{"formula": "Lu6V6Cu16Al", "sg": "I4/mmm, #139", "xc": "DFT-PBE", "average volume per atom [Å³ per atom]": 15.8}
{"formula": "AuNi2Sn", "sg": "Fm-3m", "xc": "DFT-PBE", "average volume per atom [Å³ per atom]": 14.9}
{"formula": "Al2NP", "sg": "P3m1, #156", "xc": "DFT-PBE", "average volume per atom [Å³ per atom]": 15.3}
{"formula": "ordered ZnSe0.5S0.5", "sg": "P3m1, #156", "case": "+1% uniaxial strain along [11-20]", "xc": "DFT-PBEsol", "average volume per atom [Å³ per atom]": 20.8}
{"formula": "In2O", "sg": "Pn-3m, #224", "case": "at 2 GPa", "xc": "DFT (LDA)", "average volume per atom [Å³ per atom]": 19.7}
{"formula": "TiGe", "sg": "I-4m2, #119", "xc": "PBE+SOC", "average volume per atom [Å³ per atom]": 17.3}
{"formula": "LiSbS2", "sg": "P-3m1, #164", "xc": "DFT-PBEsol", "average volume per atom [Å³ per atom]": 20.1}
{"formula": "Ta2Mo2GeSi7", "sg": "P4mm", "xc": "LAK", "average volume per atom [Å³ per atom]": 14.4}
{"formula": "rutile NbO2", "sg": "P42/mnm", "xc": "DFT (LDA)", "average volume per atom [Å³ per atom]": 11.3, "measured": "NbO2 (I41/a): volume 11.59 Å³/atom (diffraction)"}
{"formula": "antifluorite K2S", "xc": "PET-OMAD-S+D3(BJ) (machine-learned potential)", "average volume per atom [Å³ per atom]": 31.0, "measured": "volume 33.65 Å³/atom (diffraction)"}
{"formula": "SnSSe", "sg": "P3m1, #156", "xc": "PET-MAD-S 1.6+D3(BJ) (machine-learned potential)", "average volume per atom [Å³ per atom]": 24.4}
{"formula": "La3Mn3Al2C2", "sg": "P-4m2, #115", "case": "at 4 GPa", "xc": "DFT-PBEsol", "average volume per atom [Å³ per atom]": 18.0}
{"formula": "GaAs", "case": "+2% biaxial strain in the (001) plane", "xc": "GFN1-xTB (tight binding)", "average volume per atom [Å³ per atom]": 24.5, "measured": "unstrained GaAs (F-43m): volume 22.59 Å³/atom (diffraction)"}
{"formula": "MgZn2O3", "sg": "I-4m2, #119", "case": "-1.2% biaxial strain in the (001) plane", "xc": "revPBE", "average volume per atom [Å³ per atom]": 12.5}
{"formula": "LiBaGaP2", "sg": "I-4m2", "xc": "PET-OMat-S (machine-learned potential)", "average volume per atom [Å³ per atom]": 21.6}
{"formula": "AgInO2", "sg": "P4/mmm, #123", "xc": "r2SCAN+D3(BJ)", "average volume per atom [Å³ per atom]": 14.3, "measured": "AgInO2 (R-3m): volume 14.63 Å³/atom (diffraction)"}